Within DFT (r2SCAN), Sr4Te3 (R-3m) (+1% uniaxial strain along [11-20]) is found to have a cell volume per atom of 41.7 Å3/atom.

Within hybrid DFT (HSE06), V2NbSb (Ama2) (cell parameters taken from Ti2NbSb) is found to have a D(E) averaged from about 0.2 eV below to about 0.2 eV above E_F of 0.282 states/eV per atom.

Within rMS-RPBEl, Cd5S2SeTe2 (R3m) is found to have an electron effective mass m* of 0.08 m_0.

In the lab, BN (F-43m) shows a refractive index of 2.1 (300 K, infrared). Within HSE06+BSE, cubic boron nitride is found to have a n(589 nm) with excitonic effects of 2.242.

When BaTiO3 (R3m) is measured, the volume is 12.83 Å³/atom (diffraction). barium titanate (BaTiO3) (R-3) was studied in r²SCAN+SOC, where its cell volume per atom equals 14.4 Å3/atom.

Within HSE12, BeZn2CdSeTe3 (Pm) is found to have a computed minimum vertical band gap of 2.062 eV.

Within DFT (PBEsol), Ni2Ga2Al (P-3m1) is found to have a cell volume per atom of 13.4 Å3/atom.

Within DFT (r2SCAN), ilmenite-type zinc metasilicate (R-3) (remark: without LO-TO splitting) is found to have a highest Γ-point phonon frequency of 794 cm-1.

Within hybrid DFT (HSE06), tungsten digermanide (WGe2) (I4/mmm) is found to have a lowest zone-center optical phonon frequency (negative if imaginary) of 168.1 cm-1.

In2GaAl2N5 (I-4m2) was studied in DFT (PBEsol) (remark: without LO-TO splitting), where its highest Γ-point phonon frequency equals 713 cm-1.

MnPtNi2 (P4/mmm) was studied in SevenNet-0 (machine-learned potential), where its elastic stiffness coefficient c44 equals 63.18 GPa, its polycrystalline Poisson's ratio ν (Hill average) equals 0.303, its v_L (polycrystal) equals 4.102 km/s, its v_t (polycrystal) equals 2.181 km/s and its θ_D from the mean sound velocity equals 312.6 K.

Within DFT (r2SCAN), YIr2Sn (I4/mmm) is found to have a cell volume per atom of 18.2 Å3/atom.

PbB2SnO6 (R-3) was studied in MACE-MPA-0 (machine-learned potential), where its cell volume per atom equals 12.5 Å3/atom.

TiCu4Al3 (P4/mmm) was studied in hybrid DFT (HSE06), where its elastic stiffness coefficient c33 equals 159.5 GPa, its elastic stiffness coefficient c44 equals 80.02 GPa, its polycrystalline Poisson's ratio ν (Hill average) equals 0.297, its v_L (polycrystal) equals 5.871 km/s, its v_t (polycrystal) equals 3.153 km/s and its θ_D from the mean sound velocity equals 440.6 K.

Within DFT (r2SCAN), SrCaAuSb (F-43m) (remark: without LO-TO splitting) is found to have a highest Γ-point phonon frequency of 148 cm-1.

Pd2Fe7 (P-31m) (cell parameters taken from Co2Fe7) was studied in DFT (r2SCAN), where its D(E) averaged from about 0.2 eV below to about 0.2 eV above E_F equals 0.649 states/eV per atom, its spin polarization near E_F equals -57.82 % and its maximum atom-resolved spin moment equals 2.674 μ_B.

titanium(IV) nitride (Ti3N4) (R-3m) (cell parameters taken from Hf3N4) was studied in PET-OMAD-S (machine-learned potential) (remark: without LO-TO splitting), where its highest Γ-point phonon frequency equals 561 cm-1.

BaAsF (Cmcm) (biaxial ε_∥ = +1%, (001) plane) was studied in DFT (LDA) (remark: doubtful), where its D(E) averaged from about 0.2 eV below to about 0.2 eV above E_F equals 0.170 states/eV per atom.

aluminum monotelluride (AlTe) (R3m) (at a pressure of 8 GPa) was studied in PET-MAD-S 1.6+D3(BJ) (machine-learned potential), where its cell volume per atom equals 26.0 Å3/atom.

SrAsH (P2_1/m) was studied in hybrid DFT (HSE06), where its computed band gap equals 1.24 eV.

Within optPBE-vdW, AuAg (P-3m1) is found to have a D(E) averaged from about 0.2 eV below to about 0.2 eV above E_F of 0.296 states/eV per atom and a Fermi velocity averaged over the Fermi surface of 12.66 10⁵ m/s.

Within DFT (r2SCAN), BaRh2Sn (R-3m) (+1.5% uniaxial strain along [0001]) is found to have an a-axis lattice constant of 4.567 Å, a c-axis lattice parameter of 17.02 Å, a theoretical density of 7.481 g cm⁻³, an average nearest-neighbor distance of 2.796 Å, a min. Ba–1NN distance of 3.200 Å and a longest Ba bond length in the first coordination shell of 3.200 Å.

SrLaAgGe (F-43m) was studied in vdW-DF-cx, where its ΔH_f equals -0.55 eV per atom.

Within rVV10, WSnSSe3 (Pmn21) is found to have a B_0 of 32 GPa.

Within SCAN+rVV10, Sn2Te3 (R-3m) is found to have a cell volume per atom of 31.5 Å3/atom.

Within DFT (r2SCAN), MgZn2WO6 (R3) is found to have a B_0 of 157 GPa.

Within vdW-DF-cx, CuHf2Bi3 (P-4m2) is found to have a cell volume per atom of 23.4 Å3/atom.

As measured, SnSe (Fm-3m) has a volume of 27.27 Å³/atom (diffraction). Within r²SCAN+rVV10, tin selenide (SnSe) (Cmc2_1) is found to have a cell volume per atom of 27.2 Å3/atom.

Within DFT (PBEsol), Ti2Se (P63/mmc) (-3.6% biaxial strain in the (0001) plane, other dimensions held) (remark: without LO-TO splitting) is found to have a highest Γ-point phonon frequency of 358 cm-1.

Within DFT (PBEsol), AgCuHgSiTe4 (I-4) is found to have a lowest zone-center optical phonon frequency (negative if imaginary) of 28.11 cm-1.

Within r²SCAN+rVV10, RuCu8 (I4/mmm) is found to have a ΔH_f of 0.14 eV per atom.

In experiments on Au3Cu (Pm-3m), the volume is 15.76 Å³/atom (diffraction). Au3Cu (Pm-3m) was studied in DFT (LDA), where its cell volume per atom equals 15.3 Å3/atom.